* ordered Ga0.75Al0.25As (No. 115): PET-OMAD-S (machine-learned potential) volume per atom 22.8 Å^3/atom
* tetragonal LaC2, at p = 8 GPa: PET-OMat-S (machine-learned potential) volume per atom 15.8 Å^3/atom [measured: LaC2 (I4/mmm) at ambient pressure: volume = 16.95 Å³/atom (diffraction)]